Simulation summary

formula	symmetry	case	theory	remark	result	experiment
hexagonal SnRb8O6	P63cm	-	HSE06 hybrid DFT	-	calculated energy gap 2.53 eV	-
rhombohedral BaSr2P2O8	R3m	-	HSE06 hybrid DFT	-	calculated energy gap 7.32 eV	-
trigonal HgMg2O3	P-3m1	-	r2SCAN meta-GGA	-	V/N 10.9 Å³/atom	-
trigonal ordered MoTe1.5Se0.5	P3m1	-	derived from HSE06+D3 and from r2SCAN's bands fitted to HSE06's (with spin-orbit coupling)	-	calculated band gap including spin-orbit coupling 0.76 eV	-
rhombohedral AlYCO	R-3m	-	HSE06, on the structure from r2SCAN+rVV10, of the electrons alone, at long wavelengths	-	birefringence Δn calculated with HSE06 0.153; refractive index from the HSE06 hybrid functional 2.459	-
monoclinic NbMg2N3	C2/c	-	phonons at Γ and the response to a field (r2SCAN)	-	AMSET input static dielectric constant ε0 32.6; effective phonon energy for polar optical scattering 70 meV	-
Sc6MoO12	R-3	-	r2SCAN meta-GGA	-	formation enthalpy -3.49 eV/atom	-
CaLa2Ru6P6	Immm	-	r2SCAN meta-GGA	-	net spin moment 0.00 μ_B/atom	-
Rb6AlSb3	P21/m	-	r2SCAN+rVV10	-	mass density 3.79 g cm⁻³; energy above the convex hull of competing phases -37 meV atom⁻¹; crystal binding energy relative to isolated atoms 2.28 eV/atom	-
tetragonal Ni2SrGe2(102)	I4/mmm	non-spin-polarized	r2SCAN meta-GGA	-	work function 3.84 eV	-
CsMn2V2O7Cl	Pma2	-	r2SCAN+U	-	formation enthalpy -2.31 eV/atom	-
monoclinic ordered GeSe0.5S0.5	P21/m	-	r2SCAN+rVV10	-	calculated energy gap 1.21 eV	GeSe0.5S0.5 (alloy, Pnma): band gap = 1.38 eV (polarised absorption and photoreflectance)
Sr2Zn2As3	C2/m	(100) surface	r2SCAN meta-GGA	-	surface energy per unit area 0.72 J m-2	-
triclinic calcium pyrovanadate (Ca2V2O7)	P-1	-	r2SCAN meta-GGA	-	largest eigenvalue of κ_lat (r2SCAN, phonon BTE, T = 300 K) 3.08 W/(m K); relative increase in r²SCAN κ_lat at T = 300 K on removing phonon-isotope scattering 0.22 %	-
monoclinic Nb2TiC3	C2/m	-	r2SCAN meta-GGA	-	mass density 6.85 g cm⁻³; energy above the convex hull of competing phases -2 meV atom⁻¹; crystal binding energy relative to isolated atoms 7.50 eV/atom; density of states at the Fermi energy 0.31 per eV per atom	-
monoclinic Tl3Hg3S	P21/m	-	r2SCAN meta-GGA	-	incompressibility 23 GPa	-
Y2NiZnSi2	P-6m2	-	r2SCAN meta-GGA	-	incompressibility 100 GPa	-
triclinic ordered Ga1.5Al0.5O3	P-1	-	r2SCAN meta-GGA	-	formation enthalpy -2.39 eV/atom	-
Tb2PdO4	P21/c	-	r2SCAN meta-GGA	-	mass density 8.73 g cm⁻³; energy above the convex hull of competing phases 10 meV atom⁻¹	-
tetragonal yttrium pyrogermanate	-	-	evGW0	-	calculated energy gap 6.95 eV	-
SrHg2Se2S	Cmc21	bands: hse06, direction: fastest, kelvin: 300, field: 100, length: 50, deformation: 0.5	ensemble Monte Carlo (on r2SCAN's valleys corrected by HSE06, with an input set by hand)	with an input chosen by hand, with imaginary phonons left out, with the atoms held under strain	electron peak velocity v_peak 1.07 10⁷ cm/s; electric field to reach 90% of the maximum electron drift velocity 43 kV/cm; field Ep at the maximum of the electron velocity-field characteristic 54 kV/cm; drop in electron drift velocity from its peak to its value at twice the peak field 36 %; electron vd (100 kV/cm) 0.73 10⁷ cm/s; average energy per electron in an electric field of 100 kV/cm 0.741 eV	-
orthorhombic YbS2	Fddd	-	r2SCAN+D4	the magnetic order is undecided	highest magnetic moment on any atom 0.44 μ_B; magnetisation μ0M 0.09 T; abs(P(EF)) 92 %; min(E_non-FM) − EFM 4 meV per magnetic atom	-
BiInS3	Pnma	temperature: 600, bands: hse06, carriers: electrons, doping: 19	r2SCAN's bands fitted to HSE06's (with spin-orbit coupling)	-	band gap used in the calculation (HSE06 with spin-orbit coupling) 1.83 eV	-
Ca3VO6	Cmc21	-	r2SCAN meta-GGA	-	mass density 3.15 g cm⁻³; energy above the convex hull of competing phases 68 meV atom⁻¹; crystal binding energy relative to isolated atoms 5.72 eV/atom	-
kesterite Cu2ZnGeS4	I-4	-	strained cells' levels (r2SCAN, without spin-orbit coupling)	-	electron DP constant 6.7 eV	-
orthorhombic Ga2BaO3S	Imm2	-	r2SCANh	without LO-TO splitting	highest-frequency Γ mode without LO–TO splitting 792 cm^-1	-
orthorhombic tin monosulfide (SnS)	Cmc21	-	HSE06+D3	-	total IR intensity per unit volume (HSE06) 40.07 km/mol per Å³	-
rhombohedral Co9Zr2Th	R-3m	-	r2SCAN meta-GGA	-	net spin moment 0.86 μ_B/atom	-
tetragonal In4As3Te	I-42m	-	r2SCAN meta-GGA	-	formation enthalpy -0.31 eV/atom	-
ZrMoSi	Pnma	-	r2SCAN meta-GGA	-	mass density 7.07 g cm⁻³; energy above the convex hull of competing phases -61 meV atom⁻¹; crystal binding energy relative to isolated atoms 6.09 eV/atom; density of states at the Fermi energy 0.42 per eV per atom	-
cubic ZnNi6Y12	Im-3	-	r2SCAN meta-GGA	-	formation enthalpy -0.27 eV/atom	-
orthorhombic Lu2BaO4	Cmcm	-	PBE0	without LO-TO splitting	highest-frequency Γ mode without LO–TO splitting 597 cm^-1	-